VCo2Ga in Fm-3m was studied in GGA-PBEsol, where its mean atomic volume equals 11 Å3/atom. In the lab, it shows a volume of 12.08 Å³/atom (diffraction). Within GGA-PBEsol, tetragonal Al5P2AsSb2 in I-4m2 is found to have a mean atomic volume of 24 Å3/atom. Ta4IrCu3 in Pmmm (+0.75% uniaxial strain along [010]) was studied in SG4, where its mean atomic volume equals 15 Å3/atom. tetragonal RuRh8 in I4/mmm (-2% biaxial strain parallel to (001)) was studied in GFN1-xTB (tight binding), where its mean atomic volume equals 14 Å3/atom. Within GFN1-xTB (tight binding), rhombohedral Pb2Se3 in R-3c (+0.5% biaxial strain parallel to (0001)) is found to have a mean atomic volume of 28 Å3/atom. Within N12, Mg4GeTeSe4 in I4/m is found to have a mean atomic volume of 21 Å3/atom. BeHg3STe3 in Amm2 was studied in PET-OMat-S (machine-learned potential), where its mean atomic volume equals 30 Å3/atom. Zr2InC MAX phase was studied in SG4, where its mean atomic volume equals 18 Å3/atom. Within MS-PBEl, rhombohedral BiGaTe3 in R3m is found to have a mean atomic volume of 29 Å3/atom. PbTi3O7 in P21/m (+3% uniaxial strain along [010]) was studied in PET-OMat-S (machine-learned potential), where its mean atomic volume equals 13 Å3/atom. Within r2SCAN+D3(BJ), monoclinic C8H12 in C2/c (P = 6 GPa) is found to have a mean atomic volume of 6 Å3/atom. In experiments on C8H12 (C2/c) at ambient pressure, the volume is 7.89 Å³/atom (133 K, diffraction). Within PET-OMat-S (machine-learned potential), Li2PbSnS2Se2 in P2 (P2 order with 44% unlike pairs) (remark: doubtful) is found to have a mean atomic volume of 25 Å3/atom. Within HSE06 hybrid DFT, hexagonal LiAgC2 in P-6m2 (+3% biaxial strain parallel to (0001)) is found to have a mean atomic volume of 18 Å3/atom. Within GGA-PBEsol, monoclinic Pb6S5Se in C2/m (uniaxial strain ε = +0.8% along [100]) is found to have a mean atomic volume of 26 Å3/atom. Within LAK, rhombohedral TiZrCN in R3m is found to have a mean atomic volume of 11 Å3/atom. Within r2SCAN+D3(BJ), orthorhombic AgF2 in Cmce is found to have a mean atomic volume of 14 Å3/atom. In experiments on AgF2 (Pbca), the volume is 13.80 Å³/atom (diffraction). monoclinic Ca2NiN2 in C2/m (uniaxial strain ε = +0.5% along [010]) was studied in r2SCAN meta-GGA, where its mean atomic volume equals 15 Å3/atom. In experiments on unstrained Ca2NiN2 (I4/mmm), the volume is 15.56 Å³/atom (297 K, diffraction). CrAg3Se4 in P-43m was studied in GGA-PBEsol, where its mean atomic volume equals 28 Å3/atom. Hf3SnS7Se in P3m1 was studied in rev-vdW-DF2, where its mean atomic volume equals 23 Å3/atom. Within HSE06 hybrid DFT, tetragonal WNi5Al4 in P4/mmm (+3% biaxial strain parallel to (001)) is found to have a mean atomic volume of 12 Å3/atom. monoclinic BaCa3Zn2N2As2 in Pm was studied in r2SCAN meta-GGA, where its mean atomic volume equals 21 Å3/atom. Within HSE06 hybrid DFT, Ga2Al5P4As3 in R3m is found to have a mean atomic volume of 21 Å3/atom. Within PET-OMAD-S+D3(BJ) (machine-learned potential), triclinic C8H12Se4 in P-1 is found to have a mean atomic volume of 11 Å3/atom. Within r2SCAN meta-GGA, FeBi2O6 in Pnnm is found to have a mean atomic volume of 14 Å3/atom.